Simulation summary

We ran PBEsol on Cr<sub>8</sub>Th<sub>3</sub>LaSi<sub>8</sub> [P4/mmm] and found that its V/N is 16.9 Å³/atom.
We ran r2SCAN on Li<sub>2</sub>SiF<sub>6</sub> [P321] and found that its V/N is 9.6 Å³/atom.
We ran r2SCAN on MgHfAl [Pmmn] and found that its V/N is 20.0 Å³/atom.
When AlPO4 [Fmmm] is calculated with r2SCAN, the V/N is 18.3 Å³/atom. When AlPO4 (P3221) is measured, the volume is 12.88 Å³/atom (298 K, diffraction).
When Al<sub>2</sub>Zr<sub>3</sub> [P4<sub>2</sub>/mnm] is calculated with r2SCAN, the V/N is 20.5 Å³/atom.
We ran r2SCAN on BeLiSb [F-43m] and found that its V/N is 18.3 Å³/atom. Experimentally, BeLiSb (P63mc) has a volume of 16.78 Å³/atom (diffraction).
When BiLaO<sub>2</sub> [R-3m] is calculated with r2SCAN+rVV10, the V/N is 20.2 Å³/atom.
We ran HSE06+D3 on NdFeTe3 [Pnma] and found that its V/N is 25.6 Å³/atom.
When FeMgAs [P4/nmm] is calculated with r2SCAN, the V/N is 16.2 Å³/atom.
When NbZrO<sub>4</sub> [I4<sub>1</sub>md] is calculated with r2SCAN, the V/N is 12.4 Å³/atom.
When Sr2Fe2O5 [Pbcm] is calculated with r2SCAN+U, the V/N is 13.6 Å³/atom. In experiments on Sr2Fe2O5 (Ima2), the volume is 13.57 Å³/atom (diffraction).
We ran r2SCAN on InYBa<sub>3</sub>Sb<sub>4</sub> [Pnma] and found that its V/N is 38.3 Å³/atom.